Simulation summary

| crystal | space group | case | functional | remark | result | measured |
|---|---|---|---|---|---|---|
| Ba2ZrTiO6 | P4/mmm, No. 123 | ε_[001] = -1%, uniaxial | PBEsol | doubtful | hole mass (harmonic mean over directions) 1.171 m_e | - |
| Ba2FeNbO6 | P4/mmm | - | PBEsol | - | lattice constant a 3.991 Å; lattice constant c 8.242 Å; density 6.569 g/cm³; mean distance to the nearest neighbour 2.135 Å; shortest distance from Ba to its first shell of neighbours 2.752 Å; longest distance from Ba to its first shell of neighbours 2.989 Å | - |
| AgGeF6 | P-1, No. 2 | - | LDA | doubtful | bulk modulus 57 GPa | - |
| calcium hafnium sulfide | P3m1, No. 156 | - | PET-MAD-S 1.6 (machine-learned potential) | doubtful: it relaxed to a cell whose proportions differ from the given one's by over 8% | elastic constant C11 78.03 GPa; elastic constant C12 78.45 GPa; elastic constant C13 55.87 GPa; elastic constant C33 86.56 GPa; elastic constant C44 38.80 GPa | - |
| Sc2PtCdZn2 | Amm2 | - | WC | doubtful: it includes the strain energy of another functional's geometry | formation energy -0.63 eV per atom | - |
| aurous oxide | Pn-3m, No. 224 | - | r2SCAN | - | Poisson's ratio (Hill average) 0.478; longitudinal speed of sound in a polycrystal 3.072 km/s; transverse speed of sound in a polycrystal 0.623 km/s; elastic Debye temperature 81.46 K | - |
| cubic Na3SbSe4 | I-43m | - | PBEsol | - | volume 25.4 Å³ per atom | volume = 26.38 Å³/atom (diffraction) |
| CdMg3O4 | Cm | - | PBE | - | lattice constant a 12.23 Å; lattice constant b 3.376 Å; lattice constant c 5.875 Å; density 3.880 g/cm³; mean distance to the nearest neighbour 2.017 Å; β of the conventional cell 118.4 ° | - |
| hafnium germanate | P-4m2, No. 115 | at the lattice parameters of HfSnO4 | HSE06@PBE | - | calculated smallest direct gap 1.663 eV | - |
| CoMnV2O7 | C2, No. 5 | ε_[010] = +3%, uniaxial | MACE-MPA-0 (machine-learned potential) | - | energy relative to the unstrained cell 2.707 meV/atom; uniaxial stress, positive in tension 2.286 GPa | - |
| GeSi2N4 | Pm, No. 6 | +4.5% shear, axes [010] and [100] | HSE06@PBE | - | calculated band gap 4.99 eV | - |
| SnBiSbS4 | R3m, No. 160 | at the lattice parameters of SnBiSbSe4 | rev-vdW-DF2 | doubtful | density of states within about 0.2 eV of the Fermi level 0.123 states/eV per atom | - |
| Al4PAs2Sb | Pm, No. 6 | - | HSE06@PBE | - | calculated smallest direct gap 1.613 eV | - |
| Ga2PAs | P3m1 | - | GFN1-xTB (tight binding) | - | bulk modulus 63 GPa | - |
| Ge8S3Se4Te | Pm, No. 6 | - | PBE | - | calculated smallest direct gap 0.713 eV | - |
| ZnB4In | Pmmm, No. 47 | - | SevenNet-0 (machine-learned potential) | doubtful: it relaxed to a cell whose proportions differ from the given one's by over 8% | lowest optical phonon at the zone centre (negative if imaginary) -109.2 cm⁻¹ | - |
| TiAlCu2 | P4mm | - | r2SCAN | doubtful: it includes the strain energy of another functional's geometry | formation energy -0.21 eV per atom | - |
| Sn2STe | R-3m, No. 166 | - | PBE | - | volume 29.1 Å³ per atom | - |
| Sr2ZrRuO6 | P4/mmm, No. 123 | - | LDA | - | magnetic moment 0.13 μB per atom | - |
| cristobalite-type germanium oxide | P41212, No. 92 | ε_[110] = +0.5%, uniaxial | PBEsol | - | calculated band gap 3.38 eV | unstrained GeO2 (rutile, P42/mnm): band gap = 4.68 eV |
| Ge3C | P3m1 | - | PET-OMAD-S (machine-learned potential) | - | formation energy 0.50 eV per atom | - |
| BiMnSe3 | C2/m, No. 12 | - | rev-vdW-DF2 | - | volume 24.7 Å³ per atom | - |
| CoCu | C2/m | - | PET-OMat-S (machine-learned potential) | - | shear modulus (Hill average) 67.10 GPa; Young's modulus (Hill average) 177.3 GPa; Poisson's ratio (Hill average) 0.321; longitudinal speed of sound in a polycrystal 5.334 km/s; transverse speed of sound in a polycrystal 2.737 km/s; elastic Debye temperature 406.1 K | - |
| HfZrSiGe | Pm, No. 6 | +2% (001) biaxial strain, out-of-plane dimension fixed | PBEsol | - | density of states within about 0.2 eV of the Fermi level 0.311 states/eV per atom; energy relative to the unstrained cell 13.83 meV/atom; mean in-plane stress, positive in tension 6.301 GPa | - |